At the DFT-PBEsol level, ordered Hf0.875Zr0.125N in P-6m2, hexagonal (-1% biaxial strain in the (10-10) plane) shows a V/N of 11 Å³ per atom.

According to PBE+U, Cr3V2O8 in P21, monoclinic has a V/N of 11 Å³ per atom.

At the DFT-PBEsol level, a 2D form of niobium ditelluride (NbTe2) shows a lowest Γ-point phonon frequency excluding acoustic modes (imaginary reported as negative) of 92.74 cm^-1.

According to DFT-PBEsol, NaTiSSe in Pmm2, orthorhombic has a density of states N(E) averaged over approximately EF ± 0.2 eV of 0.657 states/eV per atom, a spin polarization around the Fermi energy of 71.87 % and a largest atomic spin magnetic moment of 0.713 μ_B.

According to PBE+D3(BJ), AlGaPAs in Pmc21 has a harmonic average of the effective mass of holes over crystal directions of 0.269 m_e.

At the MACE-MPA-0 (machine-learned potential) level, Pd3NiSi8 in Pmmm (remark: without LO-TO splitting) shows a highest phonon wavenumber at q = 0 (without LO–TO splitting) of 311 cm^-1.

At the DFT-PBEsol level, ordered Ta1.5Nb0.5O5 in Pmm2, orthorhombic (+1.5% biaxial strain in the (001) plane) shows a me* of 0.56 m_e.

At the PET-MAD-S 1.6+D3(BJ) (machine-learned potential) level, rocksalt gallium nitride shows an E − EWZ of 438.7 meV per atom.

According to DFT-PBE, rutile-type vanadium(II) fluoride (-1% biaxial strain in the (001) plane) has a me* of 0.58 m_e.

According to PET-OMat-S+D3(BJ) (machine-learned potential), ordered PbTe0.75Se0.25 in P-43m, cubic has a V/N of 46 Å³ per atom.

According to HSE06@PBE, Ba2PCl in R-3m, rhombohedral (+1.6% uniaxial strain along [11-20]) has a calculated energy band gap of 1.8 eV.

At the PET-OMat-S (machine-learned potential) level, NbRu in P4/mmm, tetragonal shows a V/N of 16 Å³ per atom. As measured, NbRu (P4/mmm) has a volume of 15.88 Å³/atom (diffraction).

According to r2SCAN+rVV10, GaBNP in Amm2, orthorhombic (remark: doubtful) has a density of states N(E) averaged over approximately EF ± 0.4 eV of 0.086 states/eV per atom.

At the DFT-r2SCAN level, AlNO4 in P3121 shows a theoretical density of 2.953 g cm⁻³, a mean NN distance of 1.437 Å, a unit-cell parameter a of 4.421 Å, a c lattice constant of 10.46 Å and a ⟨d⟩ from the N site to its 4 NNs of 1.370 Å.

According to DFT-PBE, HfNbTi2Si4 in Pmm2, orthorhombic (at 3 GPa) has a unit-cell parameter a of 3.645 Å, a unit-cell parameter b of 7.569 Å, a c lattice constant of 4.463 Å, a theoretical density of 6.467 g cm⁻³, a mean NN distance of 2.615 Å and a shortest Ti nearest-neighbour distance of 2.605 Å.

According to DFT-r2SCAN, BaTi2HfO6 in P4/mmm (remark: doubtful: it includes the strain energy of another functional's geometry) has an enthalpy of formation of -3.0 eV/atom.

According to DFT-HSE06, Rb2PtI6 in Fm-3m has a calculated lowest direct bandgap of 1.223 eV. In the lab, it shows an optical gap of 1.33 eV (powder).

At the PBE0+D3(BJ)-ATM level, ordered Mg0.75Zn0.25O in P4/mmm, tetragonal shows a calculated energy band gap of 5.2 eV.

According to DFT-PBEsol, PdCu4Al4Sn in Cm, monoclinic (+1.5% biaxial strain in the (001) plane, other dimensions held) has a mean NN distance of 2.507 Å, a shortest Al nearest-neighbour distance of 2.417 Å and a d_max from Al to its first coordination shell of 3.184 Å.

According to DFT-PBE, LiNbO3-type iron(II) titanate has a largest atomic spin magnetic moment of 3.393 μ_B. As measured, FeTiO3 (R-3) has an ordered moment of 4 μB (for Fe, approximate, neutron diffraction).

According to DFT (LDA), NiHgF3 in Pm-3m, cubic (spins alternating (111) planes) has a density of states N(E) averaged over approximately EF ± 0.4 eV of 0.396 states/eV per atom, a largest atomic spin magnetic moment of 1.398 μ_B and a total energy relative to the FM-initialised calculation of -281.7 meV per Ni atom.

According to SevenNet-l3i5 (machine-learned potential), ordered Ga0.25Sc0.75N in P-43m, cubic has a shear modulus (VRH average) of 48.18 GPa, a Young's modulus (Voigt–Reuss–Hill average) of 130.4 GPa, a single-crystal elastic constant C11 of 188.2 GPa, a single-crystal elastic constant C12 of 128.6 GPa, a single-crystal elastic constant C44 of 66.46 GPa and a νH of 0.354.

According to vdW-DF, TiNbO4 in I-4m2 (+1.2% biaxial strain in the (001) plane) has a net magnetization of 0.1 μ_B/atom.

At the PBE+D3(BJ) level, chalcopyrite AGSe (+1.6% uniaxial strain along [100], other dimensions held) shows a calculated lowest direct bandgap of 0.247 eV. Experimentally, unstrained AgGaSe2 (I-42d) has a band gap of 1.7 eV (optical absorption edge).

At the SevenNet-l3i5 (machine-learned potential) level, PbSi5C5Sn in P3m1, trigonal shows a shear modulus (VRH average) of 54.33 GPa, a Young's modulus (Voigt–Reuss–Hill average) of 142.0 GPa, a single-crystal elastic constant C11 of 259.4 GPa, a single-crystal elastic constant C12 of 95.17 GPa, a single-crystal elastic constant C13 of 50.18 GPa and a single-crystal elastic constant C33 of 206.7 GPa.

At the GFN1-xTB (tight binding) level, In6N5P in Cm, monoclinic shows a Debye temperature derived from elastic moduli of 256.7 K.

At the PBE+U level, Sr3FeV2O9 in P-3m1, trigonal shows a largest atomic spin magnetic moment of 4.230 μ_B.

According to PET-OMat-S (machine-learned potential), ordered Ta0.5Nb0.5C in P-6, hexagonal has a shear modulus (VRH average) of 116.6 GPa, a Young's modulus (Voigt–Reuss–Hill average) of 302.1 GPa, a single-crystal elastic constant C11 of 370.5 GPa, a single-crystal elastic constant C12 of 192.4 GPa, a single-crystal elastic constant C13 of 134.0 GPa and a single-crystal elastic constant C33 of 574.3 GPa.

According to DFT (LDA), Na2O in Pn-3m has a V/N of 20 Å³ per atom. In experiments on Na2O (Fm-3m), the volume is 14.25 Å³/atom (diffraction).

At the WC level, MnCoNi in P3m1, trigonal (+3% biaxial strain in the (0001) plane, other dimensions held) (remark: doubtful) shows a net magnetization of 0.4 μ_B/atom.

According to PBE+D4, CaCuO2 in Cmme, orthorhombic (on the lattice of CaAgO2) has a density of states N(E) averaged over approximately EF ± 0.4 eV of 0.280 states/eV per atom.

At the DFT-PBE level, ordered ZnS0.5Se0.5 in P3m1, trigonal shows an enthalpy of formation of -0.8 eV/atom.